First-principles data

Crystal; Symmetry; experiment; Functional; Volume [Å³/atom]
KBaCuMn2S4; Cmme; -; r2SCAN; 22
tetragonal SnNaTeI; P4/nmm; -; r2SCAN+rVV10; 33
tetragonal titanium diantimonide (TiSb2); I4/mcm; volume = 21.51 Å³/atom (293 K, diffraction); r2SCAN+rVV10; 21
SbAsCl3F5; P21/m; -; r2SCAN+D4; 20
cubic Co3Nb3N; Fd-3m; -; PBEsol; 12
tetragonal MnCsSb2; I4/mmm; -; r2SCAN; 35
orthorhombic ReTaTe4; Pmma; -; PBE; 29
orthorhombic Sn6NiY2; Cmmm; -; r2SCAN; 24
hexagonal VTi2B4C; P63/mmc; -; r2SCAN; 9
CoO2; Fd-3m; CoO2 (Cm): volume = 10.12 Å³/atom (diffraction); r2SCAN+U; 10
trigonal CrLiTe2; P-3m1; -; PBE; 23
rhombohedral Ga2Co15Ce2; R-3m; -; r2SCAN; 13